DFT results

Calculations on GaAlO3 (R3) (+3% biaxial strain in the (0001) plane) with LAK yield a calculated minimum direct band gap of 4.407 eV. Experiment gives GaAlO3 (alloy, R-3c) a band gap of 6.45 eV (film, XPS energy-loss onset).
Calculations on a two-dimensional (2D) nanosheet of Ga₂In₄Se₅S (+1.5% in-plane biaxial strain) with PBE yield a calculated VBM–CBM gap of 1.52 eV.